| compound | symmetry | case | method | remark | result |
|---|---|---|---|---|---|
| LiPtBi intermetallic | F-43m | neutral platinum vacancy defect (VPt) | r2SCAN meta-GGA | - | net magnetic moment of the vacancy supercell relative to the pristine supercell 0.00 μB |
| HfTi5C5 | C2/m | - | r2SCAN meta-GGA | - | bulk modulus 220 GPa |
| potassium tin telluride KSnTe2 | I4/mcm | - | r2SCAN meta-GGA | - | bulk modulus 20 GPa |
| scandium hafnium silicide ScHf3Si4 | Pm | (012) facet | RPBE | - | adsorption energy of atomic nitrogen at the GGA-RPBE level -1.01 eV |
| GeMgO6Te | R3 | - | a hybrid's calculation of manganese's light (HSE06 ΔSCF on r²SCAN+U's structure, scaled to measurement) | - | emission energy E_em of Mn²⁺ 2.072 eV |
| lithium copper tin oxide LiCuSnO4 | C2/m | - | r2SCAN meta-GGA | - | calculated energy gap 0.89 eV |
| BiInSeS2 | P21/m | - | r2SCAN meta-GGA | - | bulk modulus 30 GPa |
| Ga2O7Si2 | C2/c | element: Si | r2SCAN meta-GGA | - | mean Si 2p3/2 core-level shift due to screening 2.31 eV |
| Mg2Pd5Sn intermetallic | Pbam | - | r2SCAN meta-GGA | - | G 54 GPa; E 143 GPa |
| manganese iron germanide Mn2FeGe3 | Cmmm | hydrogen in an interstitial position (H_i) | r2SCAN meta-GGA | - | binding energy of a single interstitial H atom 0.10 eV; volume change on inserting one H atom 0.4 Å³ |
| bismuth tungsten oxide Bi2WO6 | Aea2 | (100) facet | the study of adsorption in HSE06+D4 (starting from r²SCAN's structures) | - | HSE06-D4 adsorption energy of OH 1.60 eV |
| UCo5 | R-3m | no spin | r2SCAN meta-GGA | - | calculated density 12.11 g/cc; cohesive energy 4.61 eV/atom; DOS(E_F) 1.57 per eV per atom |
| tantalum vanadium nitride TaVN | P4/nmm | (001) facet, slab: large | the study of adsorption in BEEF-vdW (on RPBE's structures) | - | BEEF-vdW error estimate for E_ads(O) 0.34 eV |
| Ca2MgGe2O7 | P-421m | (102) surface | r2SCAN meta-GGA | - | specific surface energy 0.97 J/m^2 |
| CaPd4Sn2 intermetallic | P4_2/mnm | (221) facet | r2SCAN meta-GGA | - | specific surface energy 1.03 J/m^2 |
| CdPSbSn | I2_12_12_1 | - | r²SCAN+rVV10 | - | cell volume per atom 29.5 Å3/atom |
| CIn3N3Si(011) surface | Pm | - | r2SCAN meta-GGA | may be polar | specific surface energy 1.49 J/m^2 |
| sodium copper oxide NaCu2O2 | Pnma | (210) facet, slab: large | r2SCAN meta-GGA | - | E_ad of S using r²SCAN 0.35 eV |
| Ba2GeO4 | Pna2_1 | - | HSE06 hybrid DFT | - | calculated min. direct gap 5.83 eV |
| thorium aluminum silicide Th2Al3Si4 | Cmce | (130) facet | r2SCAN meta-GGA | - | specific surface energy 1.04 J/m^2 |
| lead zirconium oxide PbZrO3 | R-3 | - | HSE06 hybrid DFT | - | calculated min. direct gap 4.64 eV |
| K2P2S6 | Immm | - | HSE06 hybrid DFT | - | calculated energy gap 2.63 eV |
| zirconium lead carbide Zr3PbC | Pm-3m | - | r²SCAN+rVV10 | - | bulk modulus 138 GPa |
| bismuth scandium indium selenide BiSc7In8Se16 | C2/m | - | r2SCAN meta-GGA | - | calculated density 5.39 g/cc; energy above the convex hull of competing phases 79 meV atom⁻¹; cohesive energy 4.05 eV/atom |